CaTiO3 (space group P4mm, tetragonal) by PBE0 -> theoretical band gap 4.6 eV; vs experiment: CaTiO3 (Pnma): band gap 3.62 eV
Cu2NI (space group I-4m2), at 6 GPa by LDA -> theoretical band gap 0.0 eV
YNb (space group R-3m, rhombohedral) by LAK -> theoretical band gap 0.0 eV
Hg3SeTe2 (space group P3m1, trigonal) by HSEsol -> theoretical band gap 0.0 eV
AlBiFe2O6 (space group R3), on the lattice of TiBiFe2O6 by LDA -> theoretical band gap 0.3 eV
TlBiS2 (space group R-3m, rhombohedral), uniaxial strain ∥ [11-20]: -2.4% by PW91 -> theoretical band gap 0.2 eV; vs experiment: unstrained TlBiS2 (R-3m): band gap 0.4 eV
WMoS2Se2 (space group P-6m2, hexagonal), (0001)-plane biaxial strain: +1% by PBEsol -> theoretical band gap 0.4 eV; vs experiment: WMoS2Se2 (alloy, P63/mmc): optical gap 1.74 eV (nanostructure, UV-Vis absorbance)
HfWC (space group P3m1) by rev-vdW-DF2 -> theoretical band gap 0.0 eV
HfZrCl8 (space group P-1, triclinic), (100)-plane biaxial strain: -1.2% by HSE06@PBE -> theoretical band gap 5.2 eV
TiGeO4 (space group Cmmm, orthorhombic), 7.5 GPa by GW (G0W0 from PBEsol) -> theoretical band gap 3.1 eV
glaserite-type K3NaSe2O8 (space group P-3m1, trigonal) by HSE06@PBE -> theoretical band gap 6.0 eV
K3CoF6 (space group Fm-3m, cubic) by PBE+rVV10L -> theoretical band gap 0.0 eV
ZrSi5N8 (space group R-3m, rhombohedral) by HSE06@PBE -> theoretical band gap 3.1 eV
ScTaO4 (space group Pc, monoclinic) by LDA -> theoretical band gap 2.9 eV
Sn2S3Se (space group P3m1, trigonal), ε_biax = +1% in the (0001) plane, all other strains zero by GW (G0W0 from LDA) -> theoretical band gap 1.0 eV
Mo2SeS3 (space group P3m1, trigonal) by HSE06@PBE -> theoretical band gap 1.3 eV; vs experiment: Mo2SeS3 (alloy, P63/mmc): optical gap 1.79 eV (1 layer, photoluminescence)
In (space group R-3m, rhombohedral) by PBE+D3 -> theoretical band gap 0.0 eV; vs experiment: In (I4/mmm): band gap 0 eV (a metal, no gap)
SrFe2ZrO6 (space group P4/mmm) by PBEsol -> theoretical band gap 0.0 eV
ZnSiO3 (space group R32, rhombohedral), ε_biax = +2% in the (0001) plane, all other strains zero by HSE06@PBE -> theoretical band gap 4.8 eV
SiO2 (space group Ima2, orthorhombic), (001)-plane biaxial strain: -1.6% by PBEsol -> theoretical band gap 5.7 eV; vs experiment: unstrained SiO2 (phase not stated): band gap 9.0 eV (300 K)
Cd3PbSe4 (space group Amm2, orthorhombic) by HSE06 -> theoretical band gap 0.7 eV
CdZn5S6 (space group P3m1, trigonal) by PBE -> theoretical band gap 1.5 eV
Pb3Ge3WO12 (space group R3, rhombohedral), (0001)-plane biaxial strain: +1% by PBE0@PBE -> theoretical band gap 5.7 eV
KNa2AuO2 (space group I4mm, tetragonal) by PBE -> theoretical band gap 2.1 eV